Calculated properties

GGA-PBEsol predicts that GeZnSi2O6 in P3m1 has a N(E) within ~0.2 eV of E_F of 0.077 states/eV per atom. GGA-PBEsol predicts that HfMn₂AsP in No. 129 has a net spin moment of 0.31 μB/atom. mBEEF predicts that VSnO₂ in No. 166 has a net spin moment of 0.48 μB/atom. optB88-vdW gives Pd₂S₃ in No. 166 a bulk modulus B of 77 GPa. rMS-RPBEl predicts that La6In2GaGe in F222 has a N(E) within ~0.2 eV of E_F of 0.762 states/eV per atom. rMS-RPBEl gives Pt₂Ge₂TeSe in No. 4 (uniaxial [010] strain of +2%, laterally clamped) (remark: doubtful: the gap is so narrow that the bands may be crossed or inverted) a theoretical VBM–CBM gap of 0.07 eV. mBEEF predicts that Pb4Fe3O8Cl in P4/mmm (at 3 GPa) has a N(E) within ~0.4 eV of E_F of 0.176 states/eV per atom, a spin polarization near E_F of -70.33 % and a largest atomic spin magnetic moment of 4.104 Bohr magnetons. Experiment gives Pb4Fe3O8Cl (P4/mmm) at ambient pressure an ordered moment of 3.94 μB (for Fe, 10 K, neutron powder diffraction). BEEF-vdW predicts that CrPt in Pmma (-2% biaxial strain in the (001) plane) has a theoretical VBM–CBM gap of 0.00 eV.